Calculated properties

ZrRuFeSn (F-43m) by DFT-r2SCAN → cell volume per atom 15.9 Å³ per atom
Sn3Sc6Te11Se (No. 8) by rev-vdW-DF2 → cell volume per atom 30.3 Å³ per atom
face-centered cubic gold by DFT-PBEsol → cell volume per atom 17.3 Å³ per atom [observed: volume 16.88 Å³/atom (293 K, diffraction)]
Cs3Cl2Br (No. 187), +0.8% [0001] uniaxial strain by DFT (LDA) → cell volume per atom 40.0 Å³ per atom